Calculated properties

crystal & symmetry & system & method & remark & result & experiment \\
\hline
hexagonal BiNa$_{3}$(10$\bar{1}$0) surface & P6$_{3}$/mmc & 9.4 Å film & LDA & - & work function 3.28 eV & - \\
FeCo(11$\bar{2}$0) surface & R$\bar{3}$m & 6.3 Å film & PBE & - & surface energy γ 2.34 J m⁻² & - \\
Si$_{3}$Ge$_{3}$N$_{8}$ & C2 & - & LDA & - & electron effective mass m* 0.54 m_0 & - \\
Bi$_{3}$Sb$_{3}$Se$_{3}$Te$_{2}$S$_{4}$ & - & two-dimensional structure & HSE06 & doubtful & electron affinity 4.64 eV & - \\
alpha-quartz GeO$_{2}$(0001) surface & - & 9.6 Å film & PBEsol & - & valence band maximum below the vacuum level 8.28 eV & - \\
MgTiO3 & - & sheet & WC & - & electron affinity 1.74 eV & - \\
NaPF6 & Fm-3m & (001) surface, 11.7 Å film & PBE+D3(BJ) & - & electron affinity 2.21 eV & - \\
SnTi$_{4}$GeO$_{12}$ & C222 & - & SevenNet-l3i5 (machine-learned potential) & doubtful: the cell and its end members may not have kept one structure & energy of mixing ΔE$_{mix}$ (reference states: Ti$_{2}$SnO$_{6}$ and Ti$_{2}$GeO$_{6}$, both in space group C222) 3.307 meV/atom & - \\
RhIr$_{3}$(010) surface & C2/m & 6.8 Å film & PBEsol & - & work function 4.79 eV & - \\
Ti$_{2}$SrBaO$_{6}$ & I4mm & - & PBE & - & average volume per atom 12.8 Å³ per atom & - \\
Ti4C3N & Pm-3m & Zr substituting for Ti (next to 4 C and 2 N), 1 in 16 & LDA & doubtful: it includes the strain energy of another functional's geometry & substitutional energy 0.56 eV & - \\
Al$_{3}$As$_{2}$Sb(100) surface & I$\bar{4}$m2 & 4.2 Å film & HSE06 & - & electron affinity 3.47 eV & - \\
Al$_{3}$Ba$_{3}$SiGe$_{2}$ & R32 & As at the Si position, 1 in 4 & r2SCAN & doubtful: it includes the strain energy of another functional's geometry & substitutional energy -0.75 eV & - \\
Ti$_{2}$SiGe(010) surface & P$\bar{6}$m2 & 7.0 Å film & r2SCAN & doubtful: it includes the strain energy of another functional's geometry & surface energy γ 1.78 J m⁻² & - \\
AlGaPSb & R3m & Se at the P position, 1 in 7 & PBEsol & - & unit-cell edge length a 4.156 angstrom; lattice constant c 20.09 angstrom; average distance from the impurity site to the 4 nearest atoms 2.630 angstrom; change in average atomic volume 2.012 % & - \\
FeNi(10$\bar{1}$0) surface & R$\bar{3}$m & 4.3 Å film & PBEsol & - & net magnetic moment μ 1.78 μ_B/atom & - \\
InSb(110) surface & - & 6.9 Å film & optB88-vdW & - & electron affinity 4.31 eV & electron affinity = 4.59 eV (single crystal, (110) face, photoelectric threshold minus gap) \\
Ru$_{3}$NiSi$_{8}$ & Pm$\bar{3}$m & - & PBE & - & ΔE$_{f}$ -0.30 eV/atom & - \\
InScSi$_{2}$O$_{7}$ & C2 & Ga at the Si position, 1 in 6 & LDA & - & net μ$_{spin}$ per cell 1 Bohr magnetons; largest atomic spin magnetic moment 0.303 Bohr magnetons & - \\
Al5Sb2PAs2 & Cm & - & PBEsol & - & average distance between P and its 4 nearest neighbours 2.413 angstrom; average distance between Sb and its 4 nearest neighbours 2.633 angstrom & - \\
Pb$_{6}$S$_{3}$SeTe$_{2}$(100) surface & C2/m & 19.8 Å film & r2SCAN & - & calculated electronic band gap 0.76 eV & - \\
ZrSiC$_{2}$(10$\bar{1}$0) surface & P6$_{3}$mc & 8.5 Å film & PBEsol & - & electron affinity 2.95 eV & - \\
Sr$_{2}$N & R$\bar{3}$m & - & PET-OMAD-S (machine-learned potential) & - & average volume per atom 30.5 Å³ per atom & - \\
Be$_{3}$Te$_{2}$S & Cc & B at the Be position (site 3 of 3), 1 in 18 & r2SCAN & - & unit-cell edge length a 6.594 angstrom; length of lattice vector b 11.43 angstrom; lattice constant c 6.562 angstrom; average distance from the impurity site to its closest neighbour 2.017 angstrom; change in average atomic volume -1.188 % & - \\
AlZr$_{2}$C MAX phase & - & S at the C position, 1 in 8 & PET-MAD-S 1.6 (machine-learned potential) & - & substitutional energy -0.75 eV & - \\
rock-salt RbCl & Fm-3m & (001) surface, 9.8 Å film & HSE06 & - & electron affinity 0.97 eV & RbCl (Fm-3m): electron affinity = 0.5 eV (film, photoelectric yield with synchrotron radiation) \\
Ge$_{2}$SSe & - & Sb at the S position (site 1 of 2) in a sheet, 12.5% Sb & LDA & doubtful & net μ$_{spin}$ per cell 0.377 Bohr magnetons; largest atomic spin magnetic moment 0.096 Bohr magnetons & - \\
SnSiO4 & P21 & Cl substituting for O (site 3 of 8), 1 in 16 & PBEsol & - & unit-cell edge length a 7.594 angstrom; length of lattice vector b 7.679 angstrom; lattice constant c 7.597 angstrom; average distance from the impurity site to the 2 nearest atoms 2.230 angstrom; change in average atomic volume 4.976 % & - \\
AlGaNP(11$\bar{2}$0) surface & P3m1 & 8.7 Å film & LDA & - & calculated electronic band gap 0.73 eV & - \\
SnNiCu$_{2}$ & P2$_{1}$/m & - & AM05 & - & ΔE$_{f}$ -0.04 eV/atom & SnNiCu2 (alloy, Fm-3m): formation enthalpy = -56.39 kJ/mol (298 K, tin solution drop calorimetry) \\
Si$_{2}$SnGe & P$\bar{4}$m2 & - & r2SCAN & - & Debye temperature from elastic constants 393.4 K & - \\
SiCO$_{4}$(110) surface & C222$_{1}$ & 4.4 Å film & HSE06@PBE & - & valence band maximum below the vacuum level 9.98 eV & - \\